DFT results

KNO<sub>2</sub> (space group C2) was studied in DFT (PBEsol), where its bulk modulus equals 18 GPa.

Within DFT (PBEsol), Pb<sub>3</sub>HfTi<sub>2</sub>O<sub>9</sub> (space group P4mm) is found to have a bulk modulus of 112 GPa.

InAl<sub>4</sub>BiSb<sub>4</sub> (space group Cm) was studied in DFT (PBEsol), where its bulk modulus equals 49 GPa.

wurtzite CdSe (space group P6<sub>3</sub>mc) was studied in r2SCAN meta-GGA, where its bulk modulus equals 52 GPa. Experiment gives CdSe (P63mc) a bulk modulus of 53 GPa (wurtzite).

Rb<sub>2</sub>InBiIBr<sub>5</sub> (space group P1) was studied in r2SCAN meta-GGA, where its bulk modulus equals 13 GPa.

Hf<sub>4</sub>PtPd (space group P4/mmm) was studied in PET-OMAD-S (machine-learned potential), where its bulk modulus equals 139 GPa.

Ti<sub>4</sub>InSiN<sub>2</sub> (space group P-6m2) was studied in HSE06 hybrid DFT, where its bulk modulus equals 176 GPa.

Within DFT (PBEsol), BaCaIrGa (space group R3m) is found to have a bulk modulus of 26 GPa.

Within DFT (PBEsol), Ba<sub>2</sub>AgAs (space group Fm-3m) is found to have a bulk modulus of 37 GPa.

Co2InGe2 (space group P-3m1) was studied in DFT (PBEsol), where its bulk modulus equals 135 GPa.

Within DFT (PBEsol), ordered IrIn<sub>0.5</sub>Al<sub>0.5</sub> (space group P4/mmm) is found to have a bulk modulus of 219 GPa.

Within DFT (PBEsol), RuCuAl<sub>2</sub> (space group Cmmm) is found to have a bulk modulus of 175 GPa.

Within PET-OMat-S (machine-learned potential), NaBaBi (space group F-43m) is found to have a bulk modulus of 20 GPa.

Within DFT (PBEsol), Cs<sub>2</sub>TeO<sub>4</sub> (space group I-42m) is found to have a bulk modulus of 15 GPa.

Within HSE06 hybrid DFT, ordered Nb<sub>0.5</sub>Ta<sub>0.5</sub>WSi (space group Fmm2) is found to have a bulk modulus of 261 GPa.

Within BEEF-vdW, SrCaSb (space group I4/mmm) is found to have a bulk modulus of 31 GPa.

Within MACE-MPA-0 (machine-learned potential), InNiCu<sub>2</sub>Sn<sub>8</sub> (space group I4/mmm) is found to have a bulk modulus of 60 GPa.

GaAlBAs<sub>3</sub> (space group Imm2) was studied in MACE-MPA-0 (machine-learned potential), where its bulk modulus equals 76 GPa.

Rb<sub>2</sub>AuI (space group Fm-3m) was studied in DFT (PBEsol), where its bulk modulus equals 14 GPa.

Within PET-OMAD-S (machine-learned potential), ordered Ba<sub>2</sub>Si<sub>0.5</sub>Ge<sub>0.5</sub> (space group R-3m) is found to have a bulk modulus of 17 GPa.

Rb<sub>2</sub>ThPbSeS<sub>3</sub> (space group Pm) was studied in HSE06 hybrid DFT, where its bulk modulus equals 36 GPa.

Within DFT (PBEsol), MnCo<sub>4</sub>Pd (space group P2/m) is found to have a bulk modulus of 193 GPa.

CuAu<sub>7</sub>Ag<sub>2</sub> (space group C2) was studied in DFT (PBEsol), where its bulk modulus equals 162 GPa.

TiAl<sub>4</sub> (space group I4/mmm) was studied in PET-OMAD-S (machine-learned potential), where its bulk modulus equals 84 GPa.